DFT results

Q: What does SCAN0 give for Ag2ZnSnTe4 (space group I-42m)?
A: The calculated band gap is 1.2 eV.

Task: estimate the r2SCAN+D3(BJ) result for CdTa₂O₆ (space group Imm2, No. 44).
Answer: calculated band gap 3.2 eV

Q: What does WC give for YLiAu₄ (space group R3m, No. 160)?
A: The calculated band gap is 0.0 eV.

Task: estimate the HSEsol result for GaBP₂ (space group P3m1, No. 156).
Answer: calculated band gap 0.7 eV

Q: What does r²SCAN give for Y₃InS₆ (space group R3, No. 146)?
A: The calculated band gap is 2.3 eV.

Task: estimate the HSE result for SrBi₂O₆ (space group P-31m, No. 162) (biaxially strained by +4.5% in the (10-10) plane, cell otherwise fixed).
Answer: calculated band gap 2.5 eV
Experiment gives unstrained SrBi2O6 (P-31m) an optical gap of 2.0 eV (diffuse reflectance).

Task: estimate the optB88-vdW result for Cd₃SSe₂ (space group Cc, No. 9).
Answer: calculated band gap 0.7 eV

Task: estimate the TM result for Cs₂AcLaSe₂S₂ (space group P2/m, No. 10).
Answer: calculated band gap 2.2 eV

Task: estimate the HSE result for Pb₂Se₃ (space group R-3m, No. 166).
Answer: calculated band gap 0.0 eV

Task: estimate the HSE result for LiMgInO₃ (space group Imm2, No. 44).
Answer: calculated band gap 4.2 eV

Q: What does HISS give for ordered In₀.₇₅Al₀.₂₅Sb (space group Pm, No. 6)?
A: The calculated band gap is 1.2 eV.

Q: What does r2SCAN+D3(BJ)-ATM give for YRuRh₂C (space group P4/mmm, No. 123)?
A: The calculated band gap is 0.0 eV.

Task: estimate the TPSS result for BaPdAgCd (space group R3m) (on the lattice of BaPdAgIn).
Answer: calculated band gap 0.0 eV

Task: estimate the DFT-LDA result for Nb2Pd (space group I4/mcm) (on the lattice of Nb2Ni).
Answer: calculated band gap 0.0 eV

Task: estimate the DFT-LDA result for ZnIn₂S₂Se₂ (space group P1, No. 1).
Answer: calculated band gap 1.0 eV

Task: estimate the DSH result for chalcopyrite BeSiN₂ (pressurized to 10 GPa).
Answer: calculated band gap 5.7 eV

Task: estimate the SCAN result for IrPtGe₄ (space group P4/mmm, No. 123).
Answer: calculated band gap 0.0 eV

Q: What does HSEsol give for HfZrSnC (space group P-3m1)?
A: The calculated band gap is 0.0 eV.

Q: What does DD-r2SCANH give for NOF (space group P2₁2₁2₁, No. 19) (pressurized to 4.5 GPa) (remark: doubtful: the cells may differ in a second way, such as a distortion that only some of them made, so their differences needn't come from the stated change)?
A: The calculated band gap is 5.9 eV.

Task: estimate the sX-LDA result for AgSnBi (space group F-43m, No. 216).
Answer: calculated band gap 0.0 eV

Task: estimate the HSEsol result for In4GaN5 (space group I-4).
Answer: calculated band gap 0.8 eV
When Ga0.2In0.8N (alloy, P63mc) is measured, the band gap is 0.98 eV (film, 10 K, photoluminescence).

Q: What does HSE give for Cu₂HgSiS₄ (space group I-42m, No. 121) (lattice fixed to that of Cu₂HgGeS₄)?
A: The calculated band gap is 1.5 eV.

Q: What does vdW-DF give for Pb₂GeSSe₂ (space group Imm2, No. 44) (lattice fixed to that of Pb₂SnSSe₂)?
A: The calculated band gap is 0.9 eV.

Task: estimate the HSE result for TlSnCl₃ (space group R-3, No. 148).
Answer: calculated band gap 4.1 eV

Q: What does HSE give for NaAlO₂ (space group I-42d, No. 122)?
A: The calculated band gap is 5.8 eV.

Q: What does evGW0@PBEsol give for ordered Mg₀.₂Cd₀.₈S (space group I-4, No. 82)?
A: The calculated band gap is 2.5 eV.

Task: estimate the HSE06+D3 result for IrSF (space group R3m, No. 160).
Answer: calculated band gap 2.6 eV

Q: What does HSE12s give for Cu3AsSe3S (space group R3m) (at 1 GPa)?
A: The calculated band gap is 0.0 eV.

Q: What does HSE give for ordered CdPbS₀.₅SeTe₀.₅ (space group Amm2, No. 38)?
A: The calculated band gap is 1.3 eV.

Q: What does DD-r2SCANH give for Au2AsPO8 (space group C2)?
A: The calculated band gap is 4.6 eV.

Task: estimate the HSE result for rhombohedral Al₄C₃ (space group R-3m, No. 166) (+2% [11-20] uniaxial strain).
Answer: calculated band gap 1.9 eV
In experiments on unstrained Al4C3 (R-3m), the band gap is 2.3 eV (single crystal, optical absorption).

Q: What does DD-RSH-CAM give for NaAgSe (space group Cmme, No. 67)?
A: The calculated band gap is 3.4 eV.